We ran PBE+D3(BJ) on a 2D slab of rhombohedral moly disulfide (number of layers: 1) and found that its ionization energy is 5.9 eV. When MoS2 (2H monolayer, P63/mmc) is measured, the ionisation energy is 6.02 eV (monolayer, UPS).
When a 2D slab of Cd2Br3Cl is calculated with GGA-PBE, the ionization energy is 7.5 eV.
We ran GGA-PBE on α-quartz germanium(IV) oxide (0001) (d_slab = 5.7 Å) and found that its ionization energy is 8.1 eV.
We ran GGA-PBEsol on the (110) surface of CaBrCl [P2/m] (14.2 Å film) and found that its ionization energy is 6.9 eV.
When a 2D slab of Sb4SSeTe4 [Pm] (number of layers: 1) is calculated with HSE06@PBE (remark: doubtful), the ionization energy is 5.7 eV.
We ran PBE+U on the (010) facet of TiSiO4 (titanium orthosilicate) [Cmmm] (d_slab = 6.2 Å) and found that its ionization energy is 7.6 eV.
When a 2D slab of Bi2Te2Se [R-3m] (number of layers: 1) is calculated with LDA, the ionization energy is 5.5 eV.
We ran rVV10 on the (100) surface of SnSi3 [Pmn21] (6.0 Å film, hydrogen-capped) and found that its ionization energy is 4.9 eV.
We ran GGA-PBE on InGaAlP3 (110) [C2221] (d_slab = 15.9 Å) and found that its ionization energy is 5.2 eV.
When α-quartz silicon(IV) oxide (0001) (d_slab = 7.3 Å) is calculated with LDA, the ionization energy is 8.8 eV. Measurements on SiO2 (amorphous) find an ionisation energy of 9.4 eV.
We ran revPBE on a sheet of Cd2MgZnCl8 and found that its ionization energy is 7.9 eV.
We ran GGA-PBEsol on alpha-copper indium selenide (110) (d_slab = 6.1 Å) and found that its ionization energy is 5.2 eV. In the lab, CuInSe2 (I-42d) shows an ionisation energy of 5.65 eV (single crystal, (011) face, photoelectron spectroscopy).
When diamond cubic elemental silicon (001) [Fd-3m] (9.5 Å slab, dangling bonds saturated with H) is calculated with HSE06, the ionization energy is 5.6 eV.
We ran HSE06@PBE on GaAl2AsSb2 (11-20) [P3m1] (d_slab = 4.3 Å) and found that its ionization energy is 5.5 eV.
When B2NP (11-20) [R3m] (d_slab = 8.7 Å) is calculated with vdW-DF, the ionization energy is 5.0 eV.
We ran HSE06@PBE on the (11-20) facet of LaLuO3 (lanthanum lutetium oxide) [P3m1] (d_slab = 5.6 Å) and found that its ionization energy is 5.4 eV.